Computed values

At the HSE06 level, CsYHgSe3 [Cmcm] shows a calculated direct gap Eg,dir of 2.372 eV. When CsYHgSe3 (Cmcm) is measured, the band gap is 2.54 eV (single crystal, (001) face, single-crystal optical absorption).
At the HSE06 level, TlCO2H(001) [#52] (11.7 Å thick) shows a calculated direct gap Eg,dir of 4.288 eV.